Pd4Sc5Si6 (space group C2/m) | r²SCAN | lattice constant a 13.80 Å | lattice constant b 9.467 Å | lattice constant c 3.982 Å
AgAu3In4O8 (space group R-3m) | r²SCANh | calculated band gap 1.21 eV
W2NbS3Te3 (space group Cm) | rVV10 | energy of formation -0.52 eV per atom
MgHfPt14 (space group P4/mmm), neutral Pt vacancy (site 5 of 5), 32-atom cell | BLYP | density of states within about 0.4 eV of the Fermi level 1.033 states/eV per atom
Na2LiRhH6 (space group Fm-3m) | PBEsol | energy of formation -0.40 eV per atom
Ti (space group R-3m) | HSE06 | calculated band gap 0.00 eV [observed: Ti (P63/mmc): band gap 0 eV (a metal, no gap)]
LaNa2O6I (space group R-3) | HSE06 | calculated widest gap near the Fermi level 4.415 eV | calculated gap between filled and empty levels 4.415 eV
Ta2Pt (space group I4/mmm) | vdW-DF-C09 | density of states within about 0.2 eV of the Fermi level 0.961 states/eV per atom | mean Fermi velocity 3.921 10⁵ m/s
Ni2W3N (space group P4132), neutral missing W atom (v_W), 24-atom cell, from the pure elements | HSE06 (remark: doubtful: it includes the strain energy of another functional's geometry) | defect formation energy 2.62 eV
TaWSe4 (space group Pmma) | LDA | density of states within about 0.4 eV of the Fermi level 0.492 states/eV per atom
O1-NiO2 (space group P-3m1), substitutional Si on the O site (Si_O), 1 in 18 | r²SCAN+D3(BJ) | calculated widest gap near the Fermi level 0.621 eV | calculated gap between filled and empty levels 0.621 eV
Ga12AgY3 (space group P4/mmm), neutral missing Y atom (v_Y) (site 2 of 2), 32-atom cell, from the pure elements | PBEsol | defect formation energy 2.78 eV
FeLiO3 (space group Pnna), (100) face, 9.5 Å film | PBEsol (remark: not the ground state) | density of states within about 0.2 eV of the Fermi level 0.241 states/eV per atom | spin polarisation near the Fermi level -92.83 % | largest spin moment on one atom 1.937 μB
Y3Co2Al9 (space group Immm), neutral C interstitial, 28-atom cell | r²SCAN+rVV10+SOC | density of states within about 0.4 eV of the Fermi level 0.329 states/eV per atom
Zr2Pt3PdSi4 (space group P-4m2), neutral Zr interstitial, 40-atom cell, from the pure elements | PBEsol | defect formation energy 3.90 eV
Pt2CoFe (space group I4/mmm), (100) face, 7.5 Å film | PBEsol | net moment 1.43 μB per atom